First-principles data

Calculations on Cu1 Ga2 In1 O4 (P-6m2, hexagonal) with GGA-PBEsol yield an atomic volume of 12 A^3/atom. With GGA-PBEsol, we obtain for Sc2TiN3 (P-3m1) an atomic volume of 10 A^3/atom. Calculations on copper cyanide (CuCN) (P6mm, hexagonal) with PET-OMat-S+D3(BJ) (machine-learned potential) yield an atomic volume of 14 A^3/atom. With PET-OMAD-S (machine-learned potential), we obtain for Zn4P (Pm-3m) an atomic volume of 20 A^3/atom. Calculations on nickel(III) fluoride (NiF3) (R-3, rhombohedral) with vdW-DF2 yield an atomic volume of 11 A^3/atom. With GGA-PBEsol, we obtain for Mn1 O8 Rh2 S1 (P2/m, monoclinic) (remark: doubtful) an atomic volume of 9 A^3/atom. Calculations on Ag1 Ba4 Li3 Pd4 Zn4 (R3m, rhombohedral) with GGA-PBEsol yield an atomic volume of 24 A^3/atom. Calculations on Ir1 La2 Ni1 Ru2 (C2/m, monoclinic) with MACE-MPA-0 (machine-learned potential) yield an atomic volume of 19 A^3/atom. Calculations on iron monoboride (FeB) (P-6m2, hexagonal) (-0.75% uniaxial strain along [1-100]) with GGA-PBEsol yield an atomic volume of 8 A^3/atom. Measurements on unstrained FeB (Pnma) find a volume of 8.23 Å³/atom (300 K, diffraction). With PBEsol+D3(BJ), we obtain for MgZnS2 (P3m1) an atomic volume of 20 A^3/atom. Calculations on Co1 Ir3 (C2/m, monoclinic) (spins parallel) with GGA-PBEsol yield an atomic volume of 13 A^3/atom. Calculations on Al3 Mg1 Sr2 (Cm, monoclinic) with PET-OMat-S (machine-learned potential) yield an atomic volume of 27 A^3/atom. Experiment gives Al3 Mg1 Sr2 (P63/mmc) a volume of 29.69 Å³/atom (293 K, diffraction). With rMS-RPBEl, we obtain for Ca2 O3 Zn1 (P-3m1, trigonal) an atomic volume of 13 A^3/atom. With r²SCAN+D4, we obtain for dry ice (carbon dioxide) (at 1 GPa) an atomic volume of 13 A^3/atom. When CO2 (Pa-3) at ambient pressure is measured, the volume is 14.82 Å³/atom (150 K, diffraction). With PET-OMAD-S+D3(BJ) (machine-learned potential), we obtain for GaSCl (Amm2) (-0.75% biaxial strain in the (001) plane) (remark: doubtful: it relaxed to a cell whose proportions differ from the given one's by over 8%) an atomic volume of 23 A^3/atom. Calculations on half-Heusler titanium cobalt antimonide with PET-OMat-S (machine-learned potential) yield an atomic volume of 17 A^3/atom. With SevenNet-l3i5 (machine-learned potential), we obtain for Ga3 Rh2 Ru1 Sc3 (P-62m, hexagonal) an atomic volume of 17 A^3/atom. Calculations on Hf1 O6 Si1 Zn2 (R3, rhombohedral) with HSE yield an atomic volume of 10 A^3/atom. Calculations on Fe6C3N2 (R-3m) (at 6 GPa) with PET-OMat-S (machine-learned potential) yield an atomic volume of 9 A^3/atom. Calculations on Cu4CdSn (C2/m) with r²SCAN yield an atomic volume of 15 A^3/atom. Calculations on N2 Nb1 Ti3 (Imma, orthorhombic) with r²SCAN yield an atomic volume of 13 A^3/atom. With HSE, we obtain for Ba1 Ge1 Na2 S1 Se3 (Cm, monoclinic) (+2% biaxial strain in the (001) plane) an atomic volume of 28 A^3/atom. With PET-MAD-S 1.6+D3(BJ) (machine-learned potential), we obtain for C12H16Cl4N2O6Pt (P-1, triclinic) (at 8 GPa) an atomic volume of 9 A^3/atom. When C12H16Cl4N2O6Pt (P-1) at ambient pressure is measured, the volume is 11.36 Å³/atom (173 K, diffraction). With GGA-PBEsol, we obtain for Ge4 Ni2 Pt1 (R-3m, rhombohedral) (-1.2% biaxial strain in the (0001) plane) an atomic volume of 15 A^3/atom. Calculations on Ti4PbSiC2 (P-6m2) with r²SCAN yield an atomic volume of 14 A^3/atom. With SevenNet-l3i5 (machine-learned potential), we obtain for Ba1 O6 Pb1 Zr2 (Pmm2, orthorhombic) an atomic volume of 15 A^3/atom. Calculations on Ni3Sn (P63/mmc) (-1% uniaxial strain along [0001]) with MACE-MPA-0 (machine-learned potential) yield an atomic volume of 13 A^3/atom. When unstrained Ni3Sn (P63/mmc) is measured, the volume is 12.89 Å³/atom (diffraction). With GFN1-xTB (tight binding), we obtain for zinc-blende SiGe (F-43m, cubic) an atomic volume of 23 A^3/atom. Calculations on C1 Ge1 Si2 (Cm, monoclinic) (-0.75% biaxial strain in the (001) plane) with GGA-PBEsol yield an atomic volume of 15 A^3/atom. With LDA, we obtain for Ge2 Sb1 Sc1 Te5 (P3m1, trigonal) an atomic volume of 28 A^3/atom. With GGA-PBEsol, we obtain for ZrNiGe (Pnma) (+1% uniaxial strain along [100]) an atomic volume of 15 A^3/atom. With r²SCAN, we obtain for Cd2 S1 Te3 Zn2 (R3m, rhombohedral) an atomic volume of 29 A^3/atom.